Simulation summary

| crystal | symmetry | system | method | remark | result | experimental value |
|---|---|---|---|---|---|---|
| HfNb4C2N3 | R3m, No. 160 | -0.8% (0001) biaxial strain | GGA-PBEsol | - | atomic volume 10.8 A^3/atom | - |
| Bi2Te2S | - | two-dimensional (2D) nanosheet | WC | - | theoretical direct gap Eg,dir 1.233 eV | - |
| Fe3Co | Cmmm, No. 65 | +3% [010] uniaxial strain, lateral dimensions fixed | MEAM (force field) | - | E(ε) − E(0) 9.770 meV/atom; stress along the uniaxial loading direction (positive for tension) 8.717 GPa | - |
| GeGa2Sb2Te7 | P3m1, No. 156 | - | DFT-LDA | - | ΔHf -0.13 eV per atom | - |
| GeSi5N8 | I-4, No. 82 | - | HSE06@PBE | - | theoretical bandgap energy 5.17 eV | - |
| Cs4HfZrI12 | R-3m, No. 166 | - | GGA-PBEsol | doubtful | CBM effective mass 1.10 m_e | - |
| TiNb2MoCo8 | P-4m2 | +1% biaxial strain in the (100) plane | r2SCAN meta-GGA | doubtful | DOS within ~0.4 eV of EF 1.090 states/eV per atom; near-EF spin polarization -19.77 %; largest on-site spin moment 1.798 μ_B | - |
| AgBiO2 | Pmc21 | - | GGA-PBEsol | - | theoretical bandgap energy 0.81 eV | - |
| Sc2O2Te | I4/mmm, No. 139 | uniaxially strained by -2% along [001] | GGA-PBE | doubtful: the gap is so narrow that the bands may be crossed or inverted | theoretical direct gap Eg,dir 1.689 eV | - |
| Cu2Mn2AsSb | P21/m, No. 11 | - | GGA-PBE | - | minimum distance from Sb to its nearest neighbors 2.676 Å; first-shell Sb bond distance (max.) 2.936 Å | - |
| AsSb | Cmc21, No. 36 | - | DFT-LDA | - | K0 44 GPa | - |
| thallium pertechnetate | I41/a, No. 88 | - | DFT-LDA | - | elastic Debye temperature θD 182.0 K | - |
| Al4Se3S | P3m1, No. 156 | -1% (0001) biaxial strain | PET-OMAD-S+D3(BJ) (machine-learned potential) | - | E(ε) − E(0) 1.637 meV/atom; average in-plane normal stress (+ tensile, − compressive) -1.218 GPa | - |
| MgCa2Zn2O5 | R3m, No. 160 | - | MACE-MPA-0 (machine-learned potential) | - | ΔHf -2.26 eV per atom | - |
| Pb3ZrNb2O9 | Cmmm, No. 65 | +2.4% (001) biaxial strain | r2SCAN meta-GGA | - | DOS within ~0.4 eV of EF 0.322 states/eV per atom; average in-plane normal stress (+ tensile, − compressive) 7.882 GPa | - |
| LaV5O12 | R-3m, No. 166 | - | PBE+U | - | magnetization M 0.22 Bohr magnetons per atom | - |
| MoVP2F2 | P-6m2, No. 187 | - | DFT-LDA | - | DOS within ~0.2 eV of EF 0.957 states/eV per atom; largest on-site spin moment 0.000 μ_B | - |
| Pb3ZrTi2O9 | Pmm2, No. 25 | -1% (001) biaxial strain | GGA-PBEsol | doubtful | hole effective mass mh* harmonically averaged over directions 0.499 m_e | - |
| NbTiMoN3 | Amm2, No. 38 | -1.6% (001) biaxial strain | optB88-vdW | - | atomic volume 10.1 A^3/atom | - |
| Zn4SSe2Te | Pm | - | PET-MAD-S 1.6 (machine-learned potential) | - | atomic volume 23.3 A^3/atom | - |
| Na5CoSO2 | P4/mmm, No. 123 | -0.5% (001) biaxial strain | PBE0 | - | magnetization M 0.22 Bohr magnetons per atom | - |
| LiFe2Ga3O8 | Pmna, No. 53 | - | PBE+U | - | atomic volume 10.5 A^3/atom | - |
| In2GaAlO6 | P-6m2, No. 187 | - | HSE06@PBE | - | theoretical direct gap Eg,dir 3.808 eV | - |
| iron | Fm-3m, No. 225 | - | GGA-PBEsol | doubtful | atomic volume 9.9 A^3/atom | volume 11.58 Å³/atom (diffraction) |